A Bi(Zn) center in a sheet of In2 S4 Zn1 (under +1.2% of biaxial strain in its plane, 1 in 4) was studied in r2SCAN+rVV10 (remark: doubtful), where its work function Φ equals 3.66 eV.
Within r2SCAN+D3(BJ), a 2D sheet of 2H-TaS₂ [P6₃/mmc] (2 layers) is found to have a work function Φ of 6.11 eV. In experiments on TaS2 (P63/mmc), the work function is 5.6 eV.
Within LDA, a face-centered cubic Sn(311) slab (8.6 Å film) (remark: doubtful: the cells may differ in a second way, such as a distortion that only some of them made, so their differences needn't come from the stated change) is found to have a work function Φ of 4.14 eV. Measurements on Sn (A5, I41/amd) find a work function of 4.31 eV (photoelectric).
Within PBEsol, a B4 Cr1(110) slab [Immm] (7.3 Å film) is found to have a work function Φ of 5.30 eV.
a half-Heusler HfNiSn(110) slab (10.8 Å film) was studied in PBE, where its work function Φ equals 4.24 eV.
Within PBE, a 2D sheet of Pb1 Te3 Ti1 [R3m] (2 layers) (remark: doubtful) is found to have a work function Φ of 4.28 eV.
Within PBE, a sheet of BiNbSe4 is found to have a work function Φ of 5.47 eV.
Within PBE, an ordered Hf₀.₇₅Zr₀.₂₅N(100) slab [Imm2] (4.8 Å film) is found to have a work function Φ of 3.74 eV.